First-principles data

Task: estimate the DFT-PBEsol result for Cs2CaMg2S4 (C2/m).
Answer: compression modulus 30 GPa

Experiment gives InN (F-43m) a highest zone-centre phonon of 457 cm⁻¹ (film, Raman scattering).
Q: What does GFN1-xTB (tight binding) give for zinc-blende InN (-4.5% biaxial strain in the (110) plane) (remark: without LO-TO splitting)?
A: The highest optical phonon frequency at Γ is 450 cm^-1.

Task: estimate the DFT-r2SCAN result for TiMo2N (P4/nmm).
Answer: D_calc 8.252 g/cm3, average distance from each atom to its closest neighbor 2.202 Å, lattice constant a 3.078 Å, lattice constant c 10.78 Å and mean distance between the Mo site and its first-shell neighbors 2.791 Å

Q: What does SevenNet-l3i5 (machine-learned potential) give for Sn7C (Pmm2)?
A: The volume per atom is 30.0 Å³ per atom.

Q: What does TPSS give for Ca3BeN2O (P4/mmm)?
A: The directionally averaged hole effective mass (harmonic mean) is 0.726 m0.

Task: estimate the DFT-PBEsol result for In3SbSe2 (Immm) (at 0.5 GPa) (remark: without LO-TO splitting).
Answer: highest optical phonon frequency at Γ 166 cm^-1

Q: What does PET-MAD-S 1.6 (machine-learned potential) give for VW2NbC4 (Cmmm)?
A: The G_VRH is 144.4 GPa, the Young's modulus (Voigt–Reuss–Hill average) is 374.4 GPa, the Hill-averaged Poisson ratio is 0.296, the polycrystalline longitudinal elastic wave velocity vl is 6.635 km s⁻¹, the polycrystalline shear wave velocity is 3.568 km s⁻¹ and the Debye temperature ΘD from the average sound velocity is 546.2 K.

Q: What does PET-OMat-S (machine-learned potential) give for Zr2PtNiGe2 (P-4m2)?
A: The heat of formation is -0.87 eV per atom.

Task: estimate the DFT-r2SCAN result for Ag2GaAlO4 (Pnnm).
Answer: volume per atom 11.5 Å³ per atom

Q: What does vdW-DF2 give for CdI2-type NiO2 (+1.6% uniaxial strain along [1-100]) (remark: doubtful: it relaxed to a cell whose proportions differ from the given one's by over 8%)?
A: The elastic strain energy is 2.030 meV/atom and the tension-positive uniaxial stress is 4.315 GPa.

Q: What does LDA+SOC give for Hf3TaC (Pm-3m) (remark: without LO-TO splitting)?
A: The highest optical phonon frequency at Γ is 570 cm^-1.

Task: estimate the PET-OMAD-S (machine-learned potential) result for BaSr3Pd (Pm-3m).
Answer: volume per atom 43.7 Å³ per atom